* Y3MgZn4 (space group P4/mmm): r²SCAN+rVV10 cell volume per atom 21.0 Å^3/atom
* LaAuO₃ (space group Pbcm): DFT-r2SCAN cell volume per atom 15.1 Å^3/atom; vs experiment: volume 15.02 Å³/atom (diffraction)
* Sr₃Ga₂O₆ (space group P2₁/c): DFT-r2SCAN cell volume per atom 16.1 Å^3/atom
* TmPd₂Si (space group Pnma): DFT-r2SCAN cell volume per atom 17.0 Å^3/atom
* Sr₅Nb₄O₁₅ (space group P3̄c1): r²SCAN+rVV10 cell volume per atom 13.2 Å^3/atom; vs experiment: volume 13.30 Å³/atom (293 K, diffraction)
* Ca₂₃PdSn₄O₃₂ (space group Cmmm): r²SCANh cell volume per atom 14.2 Å^3/atom
* TaRh (space group Pmma): DFT-r2SCAN cell volume per atom 15.6 Å^3/atom
* AgCuCdSiS₄ (space group Pc): DFT-r2SCAN cell volume per atom 20.6 Å^3/atom
* Sc₄Mg₃Cu (space group P4/mmm): DFT-PBEsol cell volume per atom 21.3 Å^3/atom
* Zr₃₁TcN₃₂ (space group Pm3̄m): DFT-PBEsol cell volume per atom 11.7 Å^3/atom
* Co2TiIn (space group Fm-3m): DFT-r2SCAN cell volume per atom 14.0 Å^3/atom
* Ti₃O (space group Cmmm), nonmagnetic calculation: DFT-r2SCAN cell volume per atom 13.3 Å^3/atom; vs experiment: Ti3O (P-31c): volume 13.72 Å³/atom (diffraction)
* Ag₂CdSiSe₂S₂ (space group Pc): DFT-HSE06 cell volume per atom 24.2 Å^3/atom
* Sr15MgGe16O48 (space group I4mm), no spin: r²SCANh cell volume per atom 10.8 Å^3/atom
* CaTi₃N (space group P4/mmm): DFT-r2SCAN cell volume per atom 16.6 Å^3/atom
* monoclinic Cu₂SnS₃: B3LYP cell volume per atom 21.5 Å^3/atom; vs experiment: volume 20.06 Å³/atom (293 K, diffraction)